At the DFT-r2SCAN level, HgCd2MgS4 (Pm) (+2.4% uniaxial strain along [001]) shows a mean atomic volume of 25.0 Å^3/atom. According to GFN1-xTB (tight binding), wurtzite boron monophosphide (P6_3mc) (-1.6% uniaxial strain along [11-20]) has a mean atomic volume of 11.8 Å^3/atom. Experiment gives unstrained BP (F-43m) a volume of 11.77 Å³/atom (diffraction). At the PET-OMat-S (machine-learned potential) level, MoHf2N3 (Immm) shows a frequency of the lowest Γ-point optical mode (negative values denote imaginary frequencies) of -133.2 cm^-1. According to r2SCAN+D3(BJ)-ATM, stannite SnHgCu2Te4 (+2.25% biaxial strain in the (001) plane) has a mean atomic volume of 30.3 Å^3/atom. At the r2SCAN-L level, HfLu2MgO6 (R-3) shows a mean atomic volume of 12.4 Å^3/atom. According to GW (G0W0@PBEsol), Ga2S2Te (Cc) (+1.5% uniaxial strain along [100]) has a theoretical direct gap E_g,dir of 2.780 eV. According to DFT (LDA), PbNi2Ta (Fm-3m) has a frequency of the lowest Γ-point optical mode (negative values denote imaginary frequencies) of 111.7 cm^-1. At the DFT-r2SCAN level, Ga2InPAs2 (Cm) shows a direction-averaged hole mass m_h (harmonic mean) of 0.133 mₑ, an arithmetic mean of the Voigt and Reuss shear moduli of 42.46 GPa, a Hill Young's modulus E_H of 106.2 GPa, a Poisson's ratio from the Hill-averaged bulk and shear moduli of 0.251 and a Vickers hardness (empirical model) of 6.412 GPa. At the MACE-MPA-0 (machine-learned potential) level, IrCoTa2Zr2Si4 (C222) shows a θ_D from the mean sound velocity of 314.5 K. At the DFT-r2SCAN level, CdZnBeTe3 (Cc) (remark: without LO-TO splitting) shows a highest-frequency Γ mode without LO–TO splitting of 434 cm^-1. At the PBEsol+DMFT level, rhombohedral molybdenum(IV) sulfide (-1.5% uniaxial strain along [11-20]) shows a maximum long-time d-shell magnetic moment in the paramagnetic phase of 0.059 Bohr magnetons and a max. d-shell μ_inst of 1.726 Bohr magnetons. At the DFT-r2SCAN level, wurtzite beryllium monosulfide (+0.75% biaxial strain in the (11-20) plane) shows a mean atomic volume of 14.7 Å^3/atom.